Ba2CaB2O6 [C2/m], -3% (001) biaxial strain by GGA-PBEsol -> E_strain 16.83 meV per atom, direction-averaged in-plane stress σ_ip (positive for tension) -6.505 GPa
PbHgS2 [P-4m2] by PET-OMat-S (machine-learned potential) -> cell volume per atom 31.5 Å³ per atom
TaTi2Al6 [C222] by revTPSS (remark: doubtful: it includes the strain energy of another functional's geometry) -> E_form -0.11 eV/atom
Co3Ni3Cd2C2 [P4mm], +1.5% biaxial strain in the (110) plane by GGA-PBEsol -> theoretical band gap E_g 0.00 eV
TiNbCrN3 [P3m1] by PET-OMat-S (machine-learned potential) -> cell volume per atom 9.8 Å³ per atom
Na2PtO2 [Immm], (001) plane strained biaxially by +2.4%, remaining dimensions unchanged by GGA-PBE -> average nearest-neighbour interatomic distance 2.215 angstrom, smallest first-neighbour distance of oxygen 2.086 angstrom, longest O bond length in the first coordination shell 2.086 angstrom
RuIr [P-6m2] by GGA-PBEsol -> cell volume per atom 13.7 Å³ per atom
PtHf [P4/mmm] by GGA-PBEsol -> mean density of states in a window of roughly ±0.4 eV centred on E_F 0.881 states/eV per atom
MoCrC2 [P63/mmc] by GGA-PBEsol -> cell volume per atom 9.2 Å³ per atom
AuAlTe2 [P-3m1] by r²SCAN+rVV10 -> E_form -0.11 eV/atom
27R-SiC [R3m] by PET-OMAD-S (machine-learned potential) -> E_form -0.27 eV/atom; vs lab value: SiC (3C, F-43m): formation enthalpy = -62.7 kJ/mol (298 K)
WMoTe4 [P-6m2] by HSE06@PBE -> theoretical direct band gap 1.379 eV
Sn2GePb [Pmm2] by SCAN -> mean density of states in a window of roughly ±0.2 eV centred on E_F 0.139 states/eV per atom
HfZr3O8 [Pmm2] by HSE06@PBE -> theoretical band gap E_g 6.15 eV
cubic ZrN, pressure: 10 GPa by CHGNet 0.3.0 (machine-learned potential) -> bulk modulus B_0 260 GPa; vs lab value: ZrN (Fm-3m) at ambient pressure: bulk modulus = 216 GPa (single crystal, from measured single-crystal elastic constants)
WS2, atomically thin sheet by GGA-PBEsol -> lowest optical-branch frequency at the BZ center (negative for an imaginary mode) 295.0 1/cm
rock-salt SnSb [Fm-3m], +2% strain along the [111] axis, no transverse cell relaxation by DFT-LDA (remark: doubtful: the k-mesh, or the interpolation on it, may be too coarse) -> mean density of states in a window of roughly ±0.2 eV centred on E_F 0.434 states/eV per atom, Fermi-surface average of v_F 13.82 10⁵ m/s
ZrS2, sheet, +1.5% uniaxial strain along a shortest lattice vector by GGA-PBE -> electron affinity 5.24 eV
Ga3AlO6 [R3], +0.8% biaxial strain in the (0001) plane by r²SCAN+D4 -> hole effective mass (harmonic mean over directions) 1.604 m_0, E_strain 2.068 meV per atom, direction-averaged in-plane stress σ_ip (positive for tension) 4.287 GPa
Sn3GeSi2N8 [Pm], at 4 GPa by DFT-LDA (remark: doubtful) -> hole effective mass (harmonic mean over directions) 1.576 m_0
TlAlSe2 [I4/mcm], at the lattice parameters of TlGaSe2 by GW (G₀W₀@PBE) -> theoretical direct band gap 0.970 eV
Ba2SiN2Cl2 [C2/m] by GGA-PBE -> crystallographic density D_x 3.555 g/cm3, average nearest-neighbour interatomic distance 2.385 angstrom, a-axis length 11.09 angstrom, length of lattice vector b 4.519 angstrom, c 7.638 angstrom, ∠(a, c) of the conventional cell 101.4 degrees
VCoSi [F-43m] by GGA-PBEsol (remark: doubtful) -> average ε_∞ 27.98, isotropically averaged refractive index n(λ → ∞) 5.289
RhGe [P63/mmc] by GGA-PBEsol (remark: doubtful: it includes the strain energy of another functional's geometry) -> energy relative to the Pm-3m phase -150.2 meV per atom
YMoSi [P4/nmm], at the lattice parameters of YMnSi by GGA-PBE -> mean density of states in a window of roughly ±0.2 eV centred on E_F 0.889 states/eV per atom
Al2PSb [P3m1], uniaxial strain ε = -3% along [11-20] by GGA-PBEsol (remark: doubtful: the gap is so narrow that the bands may be crossed or inverted) -> theoretical direct band gap 0.076 eV
Pb3Sn3S5Se [Cm], -1.5% biaxial strain in the (001) plane by DFT-LDA -> E_strain 3.848 meV per atom, direction-averaged in-plane stress σ_ip (positive for tension) -1.712 GPa
MgNiZn [Imma], pressure: 3 GPa by GGA-PBEsol -> mean density of states in a window of roughly ±0.2 eV centred on E_F 0.427 states/eV per atom
alpha-Si3N4 [P31c], -0.5% biaxial strain in the (10-10) plane by GGA-PBEsol -> E_strain 0.771 meV per atom, direction-averaged in-plane stress σ_ip (positive for tension) -2.320 GPa
Y2GeSiO7 [Cm], +0.75% (010) biaxial strain by LAK -> theoretical band gap E_g 4.93 eV
Sn [Ia-3] by r²SCAN -> cell volume per atom 32.2 Å³ per atom; vs lab value: Sn (I41/amd): volume = 27.05 Å³/atom (diffraction)
Tl3AsSe3 [R3m], pressure: 3 GPa by HSE06@PBE -> theoretical band gap E_g 0.63 eV; vs lab value: Tl3AsSe3 (R3m) at ambient pressure: band gap = 1.3 eV